First-principles data

HSE12s run on AuRhO2 (P63/mmc) finished: calculated lowest direct band-gap energy E_dir = 2.797 eV, hole effective mass (harmonic mean over directions) = 1.084 m₀, G_VRH = 65.15 GPa, modulus of elasticity (Hill average) = 176.5 GPa, C11 = 291.1 GPa, C12 = 117.2 GPa
hybrid DFT (HSE06) run on SnSiO4 (Cmmm) finished: calculated E_gap = 4.10 eV
B3PW91 run on VAuO3 (Cm) finished: calculated lowest direct band-gap energy E_dir = 2.904 eV
WC run on Al2Ti3 (R-3m) finished: atomic volume = 16.1 Å³/atom
PET-OMAD-S (machine-learned potential) run on L12 Rh3Zr (remark: without LO-TO splitting) finished: top zone-centre optical mode = 217 1/cm
PET-OMat-S (machine-learned potential) run on ZnCd5STe5 (P3m1) finished: lowest zone-center optical phonon frequency (negative if imaginary) = 19.16 1/cm, average lattice thermal conductivity at 300 K = 2.510 W/(m K), κL perpendicular to c at 300 K = 2.612 W/(m K), phonon thermal conductivity along the c-axis at 300 K = 2.305 W/(m K), directionally averaged lattice thermal conductivity at 300 K without isotope scattering = 2.538 W/(m K)
hybrid DFT (HSE06) run on SnRhBaGe2 (I4mm), using the BaNiSnGe2 cell parameters finished: density of states within about 0.2 eV of the Fermi energy = 0.286 states/eV per atom
rSCAN run on rock-salt NaCl (Fm-3m), +1.6% biaxial strain in the (110) plane finished: atomic volume = 22.0 Å³/atom [lab value: unstrained NaCl (Fm-3m): volume = 22.43 Å³/atom (diffraction)]
hybrid DFT (HSE06) run on Au2ThK2Te4 (C2/m) finished: calculated E_gap = 1.16 eV
hybrid DFT (HSE06) run on K2MoOF5 (I4mm) finished: calculated E_gap = 3.32 eV
DFT (PBEsol) run on Al2O3 (Cmc21), +3% (001) biaxial strain finished: lowest zone-center optical phonon frequency (negative if imaginary) = 170.8 1/cm, average lattice thermal conductivity at 300 K = 35.33 W/(m K), directionally averaged lattice thermal conductivity at 300 K without isotope scattering = 35.40 W/(m K) [lab value: unstrained Al2O3 (phase not stated): thermal conductivity = 36 W/(m K) (listed as alumina)]
hybrid DFT (HSE06) run on GeSiO4 (P2221), on the lattice of SnSiO4 finished: calculated lowest direct band-gap energy E_dir = 5.624 eV
WC run on GaB2P3 (P3m1), -1.6% (0001) biaxial strain finished: atomic volume = 14.0 Å³/atom
hybrid DFT (HSE06) run on mitrofanovite Pt3Te4 finished: density of states within about 0.2 eV of the Fermi energy = 0.344 states/eV per atom
DFT (r2SCAN) run on Nb2CSb MAX phase (P63/mmc) finished: unit-cell edge length a = 3.381 Å, c-axis lattice parameter = 12.89 Å, density = 8.318 g/cm3, average distance from each atom to its closest neighbor = 2.400 Å [lab value: a = 3.329, c = 13.21 Å (powder, X-ray diffraction)]
DFT-LDA run on YSi2NbO8 (I-4m2) finished: heat of formation = -3.27 eV atom⁻¹
GW (G0W0@r²SCAN) run on Ga5In3P2As6 (R3m), +0.8% (0001) biaxial strain finished: calculated E_gap = 0.75 eV
PET-OMat-S (machine-learned potential) run on CdMg3TeS3 (R3m) finished: atomic volume = 26.3 Å³/atom
PET-OMat-S (machine-learned potential) run on BiIn2Sb3Te2 (P1) finished: bulk modulus B0 = 20 GPa
DFT (PBEsol) run on TaRuN2 (P321) finished: lowest zone-center optical phonon frequency (negative if imaginary) = -170.7 1/cm
WC run on chalcopyrite MgSiP2 (I-42d), -1.5% uniaxial strain along [001] finished: calculated E_gap = 1.10 eV [lab value: unstrained MgSiP2 (chalcopyrite, I-42d): band gap = 2.34 eV (UV-vis-NIR transmittance)]
r²SCAN+D3(BJ) run on β-InSe, under uniaxial strain of +0.5% in the [11-20] direction finished: energy difference ΔE with respect to the unstrained lattice = 0.138 meV/atom, applied uniaxial stress (σ > 0 for tension) = 0.297 GPa
DFT (r2SCAN) run on Mn2NbSc (P4/mmm) finished: lowest zone-center optical phonon frequency (negative if imaginary) = 115.1 1/cm
DFT (PBEsol) run on Mo2CaSrO8 (I-4) finished: static εr = 11.3
DD-RSH-CAM+SOC run on Ba3P2O2Se6 (P-3m1), +0.75% (0001) biaxial strain finished: calculated lowest direct band-gap energy E_dir = 2.623 eV
DFT (r2SCAN) run on RhHgF6 (R-3) finished: density = 6.193 g/cm3, average distance from each atom to its closest neighbor = 1.965 Å, unit-cell edge length a = 5.147 Å, c-axis lattice parameter = 14.64 Å, Hg-site bond length averaged over the 6 nearest neighbours = 2.309 Å [lab value: a = 5.133 Å (LiSbF6 type)]
PET-OMat-S (machine-learned potential) run on PtRhFeV (Pmmm), under uniaxial strain of -0.5% in the [001] direction (remark: without LO-TO splitting) finished: top zone-centre optical mode = 222 1/cm
DFT (PBEsol) run on AuIn2AlO6 (P-1) finished: lowest zone-center optical phonon frequency (negative if imaginary) = 116.3 1/cm, direction-averaged optical dielectric constant = 5.731, directionally averaged long-wavelength refractive index = 2.394
hybrid DFT (HSE06) run on Bi2SnIn2 (C2/m) (remark: without LO-TO splitting) finished: top zone-centre optical mode = 112 1/cm
PET-MAD-S 1.6 (machine-learned potential) run on PtCaN (P42/mmc) (remark: without LO-TO splitting) finished: top zone-centre optical mode = 863 1/cm
SevenNet-l3i5 (machine-learned potential) run on SnHf3 (Pm-3m), using the Ti3Sn cell parameters (remark: without LO-TO splitting) finished: top zone-centre optical mode = 193 1/cm
vdW-DF-cx run on ScW5 (Cmmm) finished: density of states within about 0.2 eV of the Fermi energy = 0.634 states/eV per atom